Calculated properties

Crystal & Space group & System & Method & Remark & Computed VBM–CBM gap [eV] & experiment \\
\hline
rhombohedral ordered Ge0.25Si0.75 & R3m & - & HSE06@PBE & - & 1.07 & - \\
TaV2 Laves phase & Fd-3m & ε_biax = -4.5% in the (001) plane & vdW-DF2 & - & 0.00 & unstrained TaV2 (C-15, Fd-3m): band gap 0 eV (a metal, no gap) \\
hexagonal ordered Ge0.5Si0.5O2 & P-6m2 & P = 2 GPa & PBE0 & - & 7.14 & - \\
orthorhombic YGe & Cmcm & in the ScGe lattice & GGA-PBE & - & 0.00 & unstrained YGe (Cmcm): band gap 0 eV (metallic, no gap) \\
cubic ordered Sn0.375Si0.125Ge0.5 & P-43m & ε_biax = +1.2% in the (001) plane & GGA-PBEsol & - & 0.00 & - \\
rhombohedral Sb2SeTe2 & R3m & - & PBE+D3(BJ) & - & 0.18 & Sb2SeTe2 (alloy, R-3m): band gap 0.24 eV (300 K, infrared transmission) \\
monoclinic ordered Mg0.25Hg0.75Te & Cm & - & r2SCAN meta-GGA & - & 0.24 & - \\
trigonal ordered Cd0.5Zn0.5O & P3m1 & P = 20 GPa & r2SCAN+D3(BJ) & - & 0.40 & - \\
monoclinic ordered Mg0.25Cd0.5Zn0.25O & Pm & sheared by +3.6% between the [100] and [010] axes & HSE06@PBE & - & 2.03 & - \\
orthorhombic ordered Ba0.5Sr0.5Hf0.5Zr0.5O3 & Pmmm & sheared by +2.25% between the [001] and [010] axes & GGA-PBE & doubtful: the cells may differ in a second way, such as a distortion that only some of them made, so their differences needn't come from the stated change & 3.41 & - \\
Dion–Jacobson layered perovskite CsLaNb2O7 & - & - & HSE06@PBE & - & 3.50 & - \\
tetragonal MgCu2O3 & P4mm & - & r2SCAN+rVV10 & - & 0.00 & MgCu2O3 (Pmmn): band gap 1.0 eV \\
monoclinic InAlO3 & Cm & - & HSE06@PBE & - & 3.61 & - \\
trigonal TiSiC2 & P3m1 & in the ZrSiC2 lattice & HSE06 hybrid DFT & - & 1.60 & - \\
monoclinic ordered YGa0.5In0.5N2 & Cm & - & HSE06 hybrid DFT & - & 1.75 & - \\
monoclinic ordered Hf0.5Zr0.5O2 & Pc & - & GW (G0W0@PBEsol) & - & 5.56 & - \\
monoclinic tin dioxide (SnO2) & C2/c & - & DFT-LDA & - & 1.31 & SnO2 (rutile, P42/mnm): band gap 3.7 eV (0 K) \\
galena (lead sulfide) & Fm-3m & [110] axis strained uniaxially by +4.5% & GW (G0W0@LDA) & - & 0.61 & unstrained PbS (Fm-3m): band gap 0.41 eV (direct) \\
tetragonal Au2WS4 & P-42m & uniaxially strained by +3% along [110], zero transverse strain & PBE0@PBE & - & 2.09 & - \\
hexagonal Li8GeO6 & P6_3cm & - & PBE0@PBE & - & 6.48 & - \\
FeGa2S4 & - & sheet, +2.25% biaxial strain in its plane & GGA-PBE & - & 0.00 & - \\
orthorhombic In3Pb & Cmmm & - & optB86b-vdW & - & 0.00 & - \\
PbCd6HgSe8 & Pm & +1.5% biaxial strain in the (001) plane & HSE06@PBE & - & 0.74 & - \\
cubic strontium hafnate & Pm-3m & - & HSE06 hybrid DFT & - & 4.87 & band gap 6.1 eV (cubic perovskite) \\